[rVV10] Ag₂HOCl [No. 99]: lowest zone-center optical phonon frequency (negative if imaginary) = 26.66 1/cm
[PBEsol] NiLaSb [No. 216] (remark: doubtful): static dielectric constant ε_0 = 24.2
[MACE-MPA-0 (machine-learned potential)] Nb₂Li₂Se₃Te [No. 156]: compression modulus = 71 GPa
[PET-MAD-S 1.6 (machine-learned potential)] ZnAg₂GeSeTe₃ [No. 8], at the lattice parameters of Ag₂CdGeSeTe₃: lowest zone-center optical phonon frequency (negative if imaginary) = 45.54 1/cm
[HSE06] KTlCu2Br4 [I222]: formation energy from the elements = -0.98 eV/atom
[r2SCAN] SiC [No. 44]: volume per atom = 10.9 Å3/atom [experimental value: SiC (R3m): volume = 10.34 Å³/atom (diffraction)]
[r2SCAN] Ta2NbMo3C3 [P3m1]: ρ_ph(300 K) in the ab plane = 15.33 micro-ohm cm, phonon-limited resistivity along the c axis at 300 K = 13.66 micro-ohm cm, electron-phonon mass enhancement parameter λ = 0.370, electronic MFP λ_e (T = 300 K) = 8.385 nm
[HSEsol+SOC] La2PdZnAs2O2 [P-4m2], +0.8% uniaxial strain along [100]: volume per atom = 18.2 Å3/atom
[HSE06] Zr4SnC2Se [P-6m2]: formation energy from the elements = -1.16 eV/atom
[LDA] SrCu2O3 [Cmmm], at 15 GPa: volume per atom = 11.1 Å3/atom
[PET-OMAD-S (machine-learned potential)] RhZrLiGe [No. 216] (remark: without LO-TO splitting): ω_max(Γ) = 398 1/cm
[HSE06] Be₄Li₂NaKSbP₃ [No. 8] (remark: doubtful: it includes the strain energy of another functional's geometry): energy of mixing ΔE_mix (reference states: KNaLi₂Be₄P₄ and KNaLi₂Be₄Sb₄, both in space group C2/m) = 37.06 meV atom⁻¹
[PBEsol] InAsO₄ [No. 88]: VRH shear modulus G = 50.68 GPa, E_VRH = 137.1 GPa, C11 = 294.9 GPa, C12 = 142.0 GPa, C13 = 110.8 GPa
[SevenNet-0 (machine-learned potential)] KAgZn3S2O2 [Cm] (remark: doubtful: the cell and its end members may not have kept one structure): energy of mixing ΔE_mix (reference states: KAgZn₃O₄ and KAgZn₃S₄, both in space group Cm) = 54.74 meV atom⁻¹
[PET-OMAD-S (machine-learned potential)] Hg₂Au₂YMg [No. 164], at the lattice parameters of MgYAu₂Zn₂ (remark: without LO-TO splitting): ω_max(Γ) = 254 1/cm
[HISS] CaF2-type NiSi₂, ε_biax = +0.75% in the (110) plane: calculated band gap = 0.00 eV
[SevenNet-l3i5 (machine-learned potential)] PdRb₂F₅ [No. 123]: formation energy from the elements = -2.16 eV/atom
[DD-r2SCANH] YAl2Ga2N5 [R3m]: calculated E_g^dir = 3.643 eV
[PBEsol+D3] 2H-GaS: calculated E_g^dir = 1.561 eV [experimental value: smallest direct gap = 2.83 eV (single crystal, 298 K, peak position, possibly excitonic, reflection peak)]
[PBEsol] SrSeO4 [I41/a]: static dielectric constant ε_0 = 9.9
[LDA] ordered AlP₀.₈As₀.₂ [No. 44]: formation energy from the elements = -0.58 eV/atom
[r2SCAN] Ga₂InGe [No. 166]: DOS within ~0.2 eV of E_F = 0.415 states/eV per atom, mean Fermi speed = 11.35 10⁵ m/s, orientationally averaged unscreened plasma frequency = 10.36 eV, ħω_p,ab = 10.77 eV, ω_p ∥ c = 9.471 eV, (ρλ)_avg over directions = 6.580 10⁻¹⁶ Ω m²
[PBEsol] AlCuF₆ [No. 148] (remark: doubtful): CBM effective mass = 5.41 m_0
[PET-MAD-S 1.6 (machine-learned potential)] AgBaF₆ [No. 166]: volume per atom = 14.7 Å3/atom
[HSE06] Al₅InP₃Sb₃ [No. 156]: C13 = 34.33 GPa, C33 = 138.0 GPa, C44 = 32.22 GPa, ν_VRH = 0.262, theoretical Vickers hardness (H_v, empirical model) = 5.590 GPa, polycrystalline longitudinal sound velocity = 5.468 km/s
[r2SCAN] In₂YCsI₆ [No. 146]: direction-averaged hole mass m_h (harmonic mean) = 0.673 m_0, frequency of the highest optical mode at Γ in the computed cell = 150.9 1/cm
[CAM-B3LYP] YLi₃P₂ [No. 164]: calculated band gap = 3.33 eV
[PBEsol+DMFT] MnCo5P [P4/mmm]: maximum PM-phase persistent d-shell moment = 1.349 μB, largest instantaneous d-shell magnetic moment = 2.424 μB, QP mass enhancement = 1.982
[SG4] SnLiCsBr₄Cl₂ [No. 5], ε_biax = -3% in the (001) plane: volume per atom = 34.5 Å3/atom
[PET-OMAD-S (machine-learned potential)] Na₂MgSiSe₄ [No. 121]: C11 = 39.82 GPa, C12 = 32.26 GPa, C13 = 24.16 GPa, C33 = 56.40 GPa, C44 = -1.21 GPa
[r2SCAN] AlSc₂LuN₄ [No. 160]: D_calc = 6.516 g/cm3, mean distance to the closest neighbouring atom = 2.210 Å, unit-cell parameter a = 3.159 Å, cell parameter along the c axis = 30.77 Å, avg. NN distance at the Lu site (6 neighbors) = 2.301 Å
[HSE06] SnAgIrHf [No. 119]: calculated E_g^dir = 1.427 eV